formula  symmetry  case  method  remark  result  expt.
Cr$_{4}$AlN$_{3}$ (chromium aluminum nitride)  P6$_{3}$/mmc  -  r2SCAN meta-GGA  -  DOS within ~0.4 eV of E$_{F}$ 0.428 states/eV per atom; spin polarization near E$_{F}$ 11.54 %; largest single-site spin moment (m$_{max}$) 2.837 μB  -
Li2Al2SiS6  Cc  -  SOGGA  doubtful  orientationally averaged effective hole mass (harmonic average) 0.943 m₀  -
Ba$_{2}$SrCoSe$_{6}$ (barium strontium cobalt selenide)  Fm$\bar{3}$m  -  DFT (PBEsol)  -  atomic volume 27.2 Å³ per atom  -
Ag2SbOF5  Imm2  -  r2SCAN meta-GGA  doubtful: two programs disagree under PBEsol  calculated band gap 1.62 eV  -
SnZrBr$_{6}$ (tin zirconium bromide)  C2/m  -  rev-vdW-DF2  -  Voigt–Reuss–Hill shear modulus 9.48 GPa; Young's modulus (Voigt–Reuss–Hill average) 24.27 GPa; VRH Poisson's ratio 0.280  -
La$_{2}$MnCo$_{3}$As$_{4}$ (lanthanum manganese cobalt arsenide)  P$\bar{4}$m2  -  r2SCAN meta-GGA  -  magnetization M 0.52 μ_B/atom  -
GaSiO3  P-31m  +2.25% shear strain between [1-100] and [0001]  GW (G0W0 from HSE06)  -  calculated band gap 6.83 eV  -
B1 RbF  -  +1% uniaxial strain along [001]  DFT (PBEsol)  -  ε$_{s}$ 7.0  unstrained RbF (NaCl structure, Fm-3m): static permittivity 6.5 (300 K)
Ti-Fe-Pd compound Ti$_{4}$FePd$_{3}$  P4/mmm  -  SevenNet-0 (machine-learned potential)  -  elastic stiffness constant C$_{44}$ 34.81 GPa; VRH Poisson's ratio 0.425; polycrystalline longitudinal sound velocity 4.950 km/s; shear sound speed (polycrystalline) 1.784 km/s; Debye temperature from elastic constants 244.3 K  -
2H-ZnSe  -  -1.5% uniaxial strain along [1-100]  GW (G0W0 from HSE06)  -  calculated band gap 2.84 eV  unstrained ZnSe (wurtzite, P63mc): band gap 2.83 eV
Nb-Ag-Hg compound Nb$_{6}$AgHg$_{3}$  Amm2  -  PET-OMat-S (machine-learned potential)  -  Voigt–Reuss–Hill shear modulus 33.54 GPa; Young's modulus (Voigt–Reuss–Hill average) 91.45 GPa; VRH Poisson's ratio 0.363; polycrystalline longitudinal sound velocity 3.791 km/s; shear sound speed (polycrystalline) 1.756 km/s; Debye temperature from elastic constants 219.4 K  -
TiRh4Zn2Ge  I4mm  -  HISS  doubtful: it includes the strain energy of another functional's geometry  E − E(P4/mmm order, 100% unlike pairs) -17.54 meV per atom  -
Li$_{7}$TaO$_{6}$ (lithium tantalum oxide)  R3  -  mBJ  doubtful  orientationally averaged effective hole mass (harmonic average) 1.711 m₀  -
Nb-Mo-Pt-Ga compound NbMo$_{2}$Pt$_{2}$Ga$_{6}$  Cm  -  r2SCAN+SOC  -  DOS within ~0.4 eV of E$_{F}$ 0.459 states/eV per atom  -
MgCu$_{2}$F$_{8}$ (magnesium copper fluoride)  I422  -  DFT-LDA  -  orientationally averaged effective hole mass (harmonic average) 3.500 m₀  -
Ca2FeO3Cl  P4/nmm  -  SCAN  -  DOS within ~0.4 eV of E$_{F}$ 0.146 states/eV per atom; spin polarization near E$_{F}$ -57.06 %; largest single-site spin moment (m$_{max}$) 3.951 μB  ordered moment 3.89 μB (for Fe, at 4 K, by neutron diffraction, on a powder)
LuGeTeO6  P312  on the lattice of LaGeTeO6  r2SCAN meta-GGA  doubtful: the average over energy may be far from the value at the Fermi level itself, and can even change the other way  DOS within ~0.2 eV of E$_{F}$ 0.505 states/eV per atom  -
Mo2 S1 Se1 Te2  P3m1  -  BEEF-vdW  -  atomic volume 23.8 Å³ per atom  -
Ag$_{2}$CdSnTe$_{4}$ (silver cadmium tin telluride)  I$\bar{4}$2m  -1% uniaxial strain along [001]  HSE06 hybrid DFT  -  calculated direct gap E$_{g}$,dir 0.572 eV; median of the optical transition energies 3.732 eV  -
WCo$_{3}$Si$_{5}$ (tungsten cobalt silicide)  I$\bar{4}$m2  -  DFT (PBEsol)  -  wavenumber of the lowest-lying optical phonon at the Brillouin zone centre (negative if imaginary) 131.5 cm-1  -
UAgCu4  F-43m  -  HLE17  not the ground state  magnetization M 0.54 μ_B/atom  -
Mn-Pt-Ni compound MnPt$_{3}$Ni$_{4}$  P4/mmm  -  DFT (PBEsol)  not the ground state  enthalpy of formation -0.05 eV/atom  -
Mn-Al compound MnAl$_{2}$  P4/mmm  spins parallel  DFT (PBEsol)  doubtful  magnetization M 0.33 μ_B/atom  -
D022 VPd3  I4/mmm  -  RPA@PBEsol  not the ground state; doubtful: it includes the strain energy of another functional's geometry  enthalpy of formation -0.31 eV/atom  -
MgCdZn$_{4}$Se$_{6}$ (magnesium cadmium zinc selenide)  P3m1  -2.25% uniaxial strain along [1-100]  r2SCAN meta-GGA  -  calculated band gap 1.42 eV  -
Pd2 Se3 Sn1 Te3  P3m1  -  HSE06+D3(BJ)  -  calculated band gap 0.00 eV  -
baddeleyite-type HfO$_{2}$  -  -2.25% biaxial strain in the (001) plane, other dimensions held  DFT-LDA  -  average electron effective mass 1.08 m₀  -
S  I4/mmm  -  r2SCAN+D3(BJ)  -  unit-cell parameter a 3.049 angstrom; lattice constant c 9.492 angstrom; crystal density 2.414 g cm⁻³; average nearest-neighbor distance 1.879 angstrom; min. S–1NN distance 1.879 angstrom; longest S–X distance (X = first-shell neighbor) 1.879 angstrom  S (S8 molecular solid, Fddd): density 2.07 g/cm³ (298 K)
CoNi$_{3}$Se$_{4}$ (cobalt nickel selenide)  P$\bar{4}$3m  -1.5% biaxial strain in the (110) plane  DFT (PBEsol)  doubtful: differences from other cells or methods may come from unequal k-meshes, smearings or other settings  MAE per atom (> 0 for easy axis) 0.001 meV per atom; K$_{u}$ 0.005 MJ/m³  -
Ta3CP  Cmcm  on the lattice of V3CP  r2SCAN meta-GGA  -  average nearest-neighbor distance 2.098 angstrom; ⟨d$_{NN}$⟩ (Ta site, 2-fold coordination) 2.061 angstrom  -
Bi1 Ge2 Sb1 Te6  Cm  -  rev-vdW-DF2  doubtful: it includes the strain energy of another functional's geometry  enthalpy of formation -0.09 eV/atom  -
Cu₃K₂RbP₂  #166  uniaxial strain ε = +1.5% along [11-20]  r2SCAN+rVV10  -  orientationally averaged effective hole mass (harmonic average) 0.743 m₀; ΔE vs. the undeformed cell 0.539 meV per atom; uniaxial stress (tension positive) 0.496 GPa  -